r2SCAN+rVV10 run on PbHfO3 (Pbam) finished: static dielectric constant κ = 86.0; vs measured: static permittivity = 390 (300 K, at 100 kHz)
SCAN run on cubic Tl2O3 finished: formation enthalpy = -0.68 eV atom⁻¹; vs measured: formation enthalpy = -390.37 kJ/mol (298 K)
PBE+D3 run on orthorhombic CaCl2 (Pnnm) finished: calculated lowest direct bandgap = 5.48 eV; vs measured: band gap = 10.5 eV (single crystal, XPS and quantum yield)
r2SCAN-L run on Ni3S4 (Fd-3m) finished: m_spin(Ni) = 0.00 Bohr magnetons
PBE run on Tm2S3 (Ia-3) (remark: 4f levels left out) finished: calculated lowest direct bandgap = 2.28 eV
PBEsol, Reuss's bound at 300 K, on the crystal relaxed again in that run on rock-salt HfC (Fm-3m) finished: incompressibility = 242 GPa; vs measured: bulk modulus = 243 GPa (rock salt, single crystal, from measured single-crystal elastic constants)
r2SCAN0 run on HgIn2S4 thiospinel finished: calculated lowest direct bandgap = 2.75 eV; vs measured: smallest direct gap = 1.75 eV (optical reflection)
r2SCAN+rVV10 run on beta-Ga2O3 (C2/m) finished: volume per atom = 10.4 Å3/atom; vs measured: volume = 10.44 Å³/atom (273 K, diffraction)